We ran DFT (r2SCAN) on orthorhombic NbPtGe (Pnma) and found that its bulk modulus is 204 GPa.
We ran DFT (r2SCAN) on monoclinic Ti<sub>4</sub>VPd (C2/m) and found that its bulk modulus is 133 GPa.
We ran DFT (r2SCAN) on orthorhombic Sc<sub>6</sub>Ag<sub>5</sub>Bi (Immm) and found that its bulk modulus is 83 GPa.
When orthorhombic Sr<sub>2</sub>Pt<sub>5</sub>Au<sub>5</sub> (Pmmm) is calculated with DFT (r2SCAN), the bulk modulus is 138 GPa.
When monoclinic V<sub>11</sub>CrB<sub>8</sub> (P2/m) is calculated with DFT (r2SCAN), the bulk modulus is 275 GPa.
When tetragonal CaY<sub>2</sub> (I4/mmm) is calculated with DFT (r2SCAN), the bulk modulus is 30 GPa.
We ran DFT (r2SCAN) on AuInZrS3 (Cmcm) and found that its bulk modulus is 59 GPa.
When cubic TiMn<sub>4</sub>Sn (F-43m) is calculated with DFT (r2SCAN), the bulk modulus is 57 GPa.
When CaMnAl4SiO3(PO4)3(OH)5 (C2/m) is calculated with r²SCAN+U, the bulk modulus is 110 GPa.
When GdFe2B2 (I4/mmm) is calculated with DFT (r2SCAN), the bulk modulus is 139 GPa.
We ran DFT (r2SCAN) on hexagonal Cs<sub>2</sub>NaAu<sub>3</sub>(CN)<sub>6</sub> (P6<sub>3</sub>/mmc) and found that its bulk modulus is 16 GPa.
When orthorhombic VCo<sub>2</sub>B<sub>4</sub> (Immm) is calculated with DFT (r2SCAN), the bulk modulus is 311 GPa.
We ran DFT (r2SCAN) on CoPt2Sn4 (R-3m) and found that its bulk modulus is 107 GPa.
We ran DFT (r2SCAN) on orthorhombic MnNiAs<sub>2</sub> (Pmn2<sub>1</sub>) and found that its bulk modulus is 84 GPa.
We ran DFT (r2SCAN) on hexagonal Hf<sub>6</sub>PtSn<sub>2</sub> (P-62m) and found that its bulk modulus is 133 GPa.
When tetragonal PrMn<sub>2</sub>Ge<sub>2</sub> (I4/mmm) is calculated with DFT (r2SCAN), the bulk modulus is 82 GPa.
We ran DFT (r2SCAN) on tetragonal MgZnGeO<sub>4</sub> (P4<sub>1</sub>22) and found that its bulk modulus is 179 GPa.
We ran DFT (r2SCAN) on cubic MgPtAgIn (F-43m) and found that its bulk modulus is 116 GPa.
We ran DFT (r2SCAN) on rhombohedral Sc<sub>2</sub>InSe (R3m) and found that its bulk modulus is 73 GPa.
We ran DFT (r2SCAN) on NiRh2In3 (P-3m1) and found that its bulk modulus is 158 GPa.
Experimentally, Sr2IrO4 (I41/acd) has a bulk modulus of 162 GPa (20 K, synchrotron powder XRD in a diamond anvil cell with helium). When Sr2IrO4 (I4/mmm) is calculated with DFT (r2SCAN), the bulk modulus is 149 GPa.
We ran DFT (r2SCAN) on rhombohedral PbPtF<sub>6</sub> (R-3m) and found that its bulk modulus is 68 GPa.
We ran DFT (r2SCAN) on rhombohedral Zr<sub>2</sub>FeAl<sub>3</sub> (R-3m) and found that its bulk modulus is 122 GPa.
When tetragonal Gd<sub>2</sub>MoO<sub>6</sub> (I4<sub>1</sub>/acd) is calculated with DFT (r2SCAN), the bulk modulus is 120 GPa.
When tetragonal YNiAs<sub>2</sub> (P4/nmm) is calculated with DFT (r2SCAN), the bulk modulus is 100 GPa.
We ran r²SCAN+rVV10 on triclinic C<sub>17</sub>H<sub>13</sub>FO<sub>2</sub> (P-1) and found that its bulk modulus is 14 GPa.
We ran r²SCAN+rVV10 on Ba8Pd3Au (R-3m) and found that its bulk modulus is 14 GPa.
We ran DFT (r2SCAN) on Ba3Sr2Pd (Immm) and found that its bulk modulus is 12 GPa.
When tetragonal Zr<sub>4</sub>AlGe (P4/mcc) is calculated with DFT (r2SCAN), the bulk modulus is 114 GPa.
We ran DFT (r2SCAN) on monoclinic Zr<sub>3</sub>Ni<sub>2</sub>Si<sub>4</sub> (C2/m) and found that its bulk modulus is 166 GPa.
When monoclinic LaRuGe<sub>2</sub> (P2<sub>1</sub>/m) is calculated with DFT (r2SCAN), the bulk modulus is 110 GPa.
We ran DFT (r2SCAN) on TaNb15 (Cmmm) and found that its bulk modulus is 177 GPa.